Simulation summary

Calculations on Na2PbBr4 (Cmmm) with r2SCAN yield a hole mass (harmonic mean over directions) of 1.333 m_e.

Calculations on AsIrTe (Pmn2₁) (-1% biaxial strain in the (100) plane) with SCAN+rVV10 yield a theoretical band gap of 0.28 eV.

With r2SCAN, we obtain for Ti4Ta4SiGe3 (Amm2) (+1.2% biaxial strain in the (100) plane) a volume of 17.2 Å³ per atom.

With r2SCAN, we obtain for As₄Ba₃Cd₂Cu₂ (P3̄m1) a mean electron effective mass of 0.53 electron masses.

Calculations on AsBaH (R3m) with PET-MAD-S 1.6 (machine-learned potential) yield a shear modulus (Hill average) of 19.50 GPa, a Young's modulus (Hill average) of 49.00 GPa, an elastic constant C11 of 60.53 GPa, an elastic constant C12 of 21.57 GPa, an elastic constant C13 of 23.00 GPa and an elastic constant C33 of 46.97 GPa.

Calculations on Ga₂InN₄Sb (R3m) with HSE06 yield a lowest optical phonon at the zone centre (negative if imaginary) of -66.75 cm⁻¹.

Calculations on Ag₃Pd (Pm3̄m) with r2SCAN yield a resistivity at 300 K of 2.2 μΩ cm.

With PBEsol, we obtain for AlCl₆CsPb (P312) a mean electron effective mass of 1.18 electron masses.

With r2SCAN, we obtain for BeCd₂Te₄Zn (R3m) (+1% biaxial strain in the (0001) plane) a lowest optical phonon at the zone centre (negative if imaginary) of 27.14 cm⁻¹.

With PET-MAD-S 1.6 (machine-learned potential), we obtain for As₂MgSi (Pna2₁) a volume of 23.6 Å³ per atom.

Calculations on Cl₅Cs₂Mo (P4/mmm) with vdW-DF2 (remark: not the ground state; doubtful) yield a mean electron effective mass of 0.51 electron masses.

Calculations on BiF₈Na₅ (C2/m) with PBEsol (remark: doubtful: it relaxed to a cell whose proportions differ from the given one's by over 8%) yield a static dielectric constant of 6.0.

Calculations on CoIr₇ (Fm3̄m) with TM yield a volume of 13.8 Å³ per atom.

With PBEsol, we obtain for Ba₂LaO₆Ta (R3̄) (+2.4% biaxial strain in the (10-10) plane, other dimensions held) a theoretical band gap of 3.54 eV.

Calculations on La2CuAl7 (P4mm) with PET-OMAD-S (machine-learned potential) yield a formation energy of -0.34 eV per atom.

Calculations on AlBiCu₂OSe₃ (P1) with PBEsol (remark: doubtful: it relaxed to a cell whose proportions differ from the given one's by over 8%) yield a formation energy of -0.60 eV per atom.

With MACE-MPA-0 (machine-learned potential), we obtain for Al₃Ga₂S₈ (C2/m) a formation energy of -0.79 eV per atom.

With PBEsol, we obtain for Ir₂Pt (I4/mmm) a resistivity from phonons at 300 K (in the basal plane) of 6.997 μΩ cm, a resistivity from phonons at 300 K (along c) of 8.757 μΩ cm, an electron-phonon coupling constant λ of 0.428 and an electrons' mean free path at 300 K of 6.380 nm.

Calculations on FeNbO₄ (F222) with r²SCAN+rVV10 yield a formation energy of -2.39 eV per atom.

With r2SCAN, we obtain for MoPt₂W (Pmm2) a formation energy of -0.30 eV per atom.

With r2SCAN, we obtain for AuGaS₂ (R3̄m) a volume of 20.2 Å³ per atom.

Calculations on Al₂As₃B (Imm2) (+0.5% biaxial strain in the (100) plane) with TM yield a volume of 19.5 Å³ per atom.

Calculations on Al₂SSe₂ (Imm2) with HSE06 yield a theoretical band gap of 3.33 eV.

With r2SCAN, we obtain for CdS₅SeZn₅ (P3m1) a volume of 21.0 Å³ per atom.

Calculations on Pb₄STe₃ (C2/m) with r2SCAN yield a formation energy of -0.53 eV per atom.

With r²SCAN0, we obtain for HRbSbSc (P3m1) a volume of 31.3 Å³ per atom.

With PBEsol, we obtain for Mo₉NbW₂ (Immm) a density of states within about 0.4 eV of the Fermi level of 0.581 states/eV per atom.

With rVV10, we obtain for Br₇IMg₂Ta₂ (Cm) a formation energy of -1.08 eV per atom.

With HSE06, we obtain for C38-type AlGeMn (+1% biaxial strain in the (110) plane) (remark: doubtful) a volume of 16.8 Å³ per atom. In the lab, unstrained AlGeMn (P4/nmm) shows a volume of 15.15 Å³/atom (diffraction).

Calculations on Zn2Y6Ga3Si (I4mm) with PBEsol yield an elastic constant C33 of 103.2 GPa, an elastic constant C44 of 54.30 GPa, a Poisson's ratio (Hill average) of 0.280, a longitudinal speed of sound in a polycrystal of 4.593 km/s, a transverse speed of sound in a polycrystal of 2.537 km/s and an elastic Debye temperature of 302.1 K.

Calculations on AlMoNi (P6̄m2) with PBEsol yield a density of 7.549 g/cm³, a mean distance to the nearest neighbour of 2.490 Å, a lattice constant a of 4.145 Å, a lattice constant c of 2.686 Å and a mean distance from the Al site to its 11 nearest neighbours of 2.638 Å.

Calculations on Ge₃Pb₂SeTe₄ (Imm2) with LDA (remark: doubtful: it includes the strain energy of another functional's geometry) yield a formation energy of -0.15 eV per atom.